r²SCAN+U gives Sr₃Fe₂GeO₉ [P-3m1, trigonal] a net moment of 0.6 μB per atom.
r²SCAN+rVV10 predicts that Na₂PuBr₅ [Cmcm, orthorhombic] has a net moment of 0.6 μB per atom.
DFT (r2SCAN) gives Mn4Cu2Ga3 [P-6m2] a net moment of 0.0 μB per atom.
r²SCAN+U gives Be3Mn4Si3O12S [P-43n] a net moment of 0.0 μB per atom.
DFT (r2SCAN) predicts that Ca12Ni6In [Im-3] has a net moment of 0.1 μB per atom.
r²SCAN+rVV10 predicts that Cs₃Cu₂NpBr₉ [C2/m, monoclinic] has a net moment of 0.0 μB per atom.
Experimentally, GdSi (Pnma) has a saturation moment per atom of 3.65 μB (single crystal, in a saturating field, 4.2 K, pulsed-field magnetization up to 40 T). DFT (r2SCAN) gives GdSi [Pnma, orthorhombic] a net moment of 0.0 μB per atom.
DFT (r2SCAN) gives Sc₂FeIn [P4/mmm, tetragonal] a net moment of 0.0 μB per atom.
DFT (r2SCAN) gives RbPaNpO₆ [Imma, orthorhombic] a net moment of 0.0 μB per atom.
r²SCAN+rVV10 gives RbReCl₆ [C2/c, monoclinic] a net moment of 0.2 μB per atom.
DFT (r2SCAN) gives EuCoGe₃ [I4mm, tetragonal] a net moment of 0.0 μB per atom.
DFT (r2SCAN) predicts that CrRu₃Si₂ [P4/mmm, tetragonal] has a net moment of 0.0 μB per atom.
r²SCAN+U predicts that Cs₂KCeF₆ [Fm-3m, cubic] has a net moment of 0.1 μB per atom.
r²SCAN+U gives EuCu3Mn4O12 [Im-3] a net moment of 0.2 μB per atom.
r²SCAN+rVV10 predicts that Na₂TlNpCl₆ [R3, rhombohedral] has a net moment of 0.4 μB per atom.
DFT (r2SCAN) predicts that Rh₂CuBi [Fm-3m, cubic] has a net moment of 0.0 μB per atom.
r²SCAN+U predicts that FeBrO₂ [P2/c, monoclinic] has a net moment of 0.0 μB per atom.
r²SCAN+rVV10 predicts that C₁₆H₁₄N₂NiO₅ [P-1, triclinic] has a net moment of 0.0 μB per atom.
r²SCAN+U+rVV10 gives Mn₂AtBr₃ [P-3m1, trigonal] a net moment of 0.0 μB per atom.
DFT (r2SCAN) predicts that VCrNi6 [Pmm2] has a net moment of 0.0 μB per atom.
DFT (r2SCAN) predicts that Zr₃Cu₂ [P4/mmm, tetragonal] has a net moment of 0.3 μB per atom.
r²SCAN+U predicts that TiF₃ [C2/c, monoclinic] has a net moment of 0.2 μB per atom.
DFT (r2SCAN) gives MnNi₄Zn₅ [P4/mmm, tetragonal] a net moment of 0.0 μB per atom.
r²SCAN+U gives Mn₃Sn₃Te₂O₁₆ [Cm, monoclinic] a net moment of 0.2 μB per atom.